Simulation summary

Q: What does HSE06 hybrid DFT give for Ta$_2$Si$_3$C$_4$Ge (I$\bar{4}$m2, No. 119) (remark: without LO-TO splitting)?
A: The top optical phonon is 758 cm⁻¹.

Task: estimate the GGA-PBEsol result for ordered GaP$_{0.6}$Sb$_{0.4}$ (Imm2, No. 44) (remark: without LO-TO splitting).
Answer: top optical phonon 368 cm⁻¹

Task: estimate the GGA-PBEsol result for Pt$_2$MnMgSr (I$\bar{4}$m2, No. 119) (remark: not the ground state; without LO-TO splitting).
Answer: top optical phonon 284 cm⁻¹

Task: estimate the r2SCAN meta-GGA result for CdAg$_2$Se$_4$ (I4$_1$/a, No. 88) (under 4 GPa) (remark: doubtful: the cell's symmetry or starting geometry may have kept it from a lower structure; without LO-TO splitting).
Answer: top optical phonon 256 cm⁻¹

Task: estimate the MACE-MPA-0 (machine-learned potential) result for Au$_2$Pt$_3$ (R$\bar{3}$m, No. 166) ([11$\bar{2}$0], [0001] shear strain component = +4.5%) (remark: without LO-TO splitting).
Answer: top optical phonon 153 cm⁻¹

Task: estimate the rVV10 result for SnGe$_3$S$_2$Se$_6$ (Pm, No. 6) (remark: without LO-TO splitting).
Answer: top optical phonon 289 cm⁻¹

Q: What does vdW-DF2 give for AlNiSc$_2$ (P4/mmm, No. 123) (remark: without LO-TO splitting)?
A: The top optical phonon is 261 cm⁻¹.

Q: What does SevenNet-0 (machine-learned potential) give for FeCoO$_3$ (R3c, No. 161) (with the lattice vectors of TiFeO$_3$) (remark: without LO-TO splitting)?
A: The top optical phonon is 416 cm⁻¹.

Task: estimate the PET-OMat-S (machine-learned potential) result for Ir$_4$ScY$_3$ (P4/mmm, No. 123) (remark: without LO-TO splitting).
Answer: top optical phonon 288 cm⁻¹

Task: estimate the PET-OMAD-S+D3(BJ) (machine-learned potential) result for β-vanadium pentoxide (+2.4% isotropic strain within the (001) plane) (remark: without LO-TO splitting).
Answer: top optical phonon 1072 cm⁻¹
Experiment gives unstrained V2O5 (P21/m) a highest zone-centre phonon of 1017 cm⁻¹ (powder, Raman spectroscopy).

Task: estimate the r2SCAN meta-GGA result for Cs2NaSbSe4 (I-42m) (remark: without LO-TO splitting).
Answer: top optical phonon 249 cm⁻¹

Q: What does SevenNet-l3i5 (machine-learned potential) give for BaPdZnAs2 (I-4m2) (remark: without LO-TO splitting)?
A: The top optical phonon is 164 cm⁻¹.

Task: estimate the SevenNet-l3i5 (machine-learned potential) result for La$_2$Mg (Cmcm, No. 63) (remark: without LO-TO splitting).
Answer: top optical phonon 174 cm⁻¹

Task: estimate the HSE06 hybrid DFT result for Ca$_2$O$_2$Cl$_3$ (C2/m, No. 12) (under uniaxial strain of -3% in the [100] direction) (remark: without LO-TO splitting).
Answer: top optical phonon 1229 cm⁻¹

Q: What does MACE-MPA-0 (machine-learned potential) give for Ni$_2$PtPdGeSi (P4mm, No. 99) (under uniaxial strain of -1.6% in the [110] direction) (remark: without LO-TO splitting)?
A: The top optical phonon is 393 cm⁻¹.

Q: What does r2SCAN+D3(BJ) give for PtSnS$_3$Te (P3m1, No. 156) (remark: without LO-TO splitting)?
A: The top optical phonon is 335 cm⁻¹.